bct elemental silicon (space group I4/mmm, #139) (at 4 GPa) was studied in PBEsol, where its volume equals 20.3 A^3/atom. In the lab, Si (Fd-3m) at ambient pressure shows a volume of 20.02 Å³/atom (298 K, diffraction).
tetragonal Au3In (space group P4/mmm, #123) was studied in LDA, where its volume equals 17.8 A^3/atom. Measurements on Au3In (Pmmn) find a volume of 17.98 Å³/atom (diffraction).
Within rMS-RPBEl, orthorhombic Cu3Pd (space group Pmm2, #25) is found to have a calculated band gap of 0.00 eV. Experiment gives Cu3Pd (Fm-3m) a band gap of 0 eV (a metal, no gap).
Within HISS, BaSiF6 (space group R-3m) (+3% uniaxial strain along [0001], other dimensions held) (remark: without LO-TO splitting) is found to have a highest optical phonon frequency at Γ of 728 cm^-1.
monoclinic Ca3PbSn2Te6 (space group C2/m, #12) ((001) plane strained biaxially by +0.5%) was studied in r²SCAN (remark: without LO-TO splitting), where its highest optical phonon frequency at Γ equals 161 cm^-1.
Within PBEsol, tetragonal ordered CaSe0.8Te0.2 (space group I4/m, #87) is found to have a second-order elastic constant C13 of 17.58 GPa, a second-order elastic constant C33 of 110.9 GPa, a second-order elastic constant C44 of 24.83 GPa, a Poisson's ratio from the Hill-averaged bulk and shear moduli of 0.230, a polycrystalline longitudinal sound velocity of 4.774 km s⁻¹ and a polycrystalline shear wave velocity of 2.826 km s⁻¹.
Within rSCAN, BaNi2Ga2 (space group C2/m) (remark: doubtful: it includes the strain energy of another functional's geometry) is found to have an E_f of -0.35 eV/atom.
monoclinic Mg4PbSe3Te2 (space group Cm, #8) was studied in PBEsol (remark: without LO-TO splitting), where its highest optical phonon frequency at Γ equals 288 cm^-1.
Within rSCAN, orthorhombic Ga5P3Se3 (space group Pmm2, #25) is found to have a calculated band gap of 1.03 eV.
rhombohedral ordered W0.5Mo0.5O3 (space group R3m, #160) was studied in r²SCAN, where its lowest optical-branch frequency at the BZ center (negative for an imaginary mode) equals -52.11 cm^-1.
monoclinic AlAs3B2GaP (space group Pm, #6) was studied in SCAN (remark: doubtful: it includes the strain energy of another functional's geometry), where its E_f equals -0.13 eV/atom.
tetragonal AuNb2Pt (space group P4/mmm, #123) was studied in r²SCAN (remark: doubtful), where its N(E) within ~0.2 eV of EF equals 0.615 states/eV per atom and its average electron speed at the Fermi level equals 4.809 10⁵ m/s.